Computed values

hexagonal ZrN (P6₃/mmc, No. 194)
functional: revPBE
cell volume per atom: 14.4 A^3/atom
measured: ZrN (Fm-3m): volume 11.99 Å³/atom (diffraction)

nevskite (BiSe), biaxially strained by +0.8% in the (0001) plane
functional: PET-MAD-S 1.6+D3(BJ) (machine-learned potential)
cell volume per atom: 30.2 A^3/atom
measured: unstrained BiSe (Fm-3m): volume 26.87 Å³/atom (diffraction)

orthorhombic InCuO (Cmme, No. 67)
functional: r²SCAN
cell volume per atom: 17.8 A^3/atom

InI3 (P21/c)
functional: rev-vdW-DF2
cell volume per atom: 42.9 A^3/atom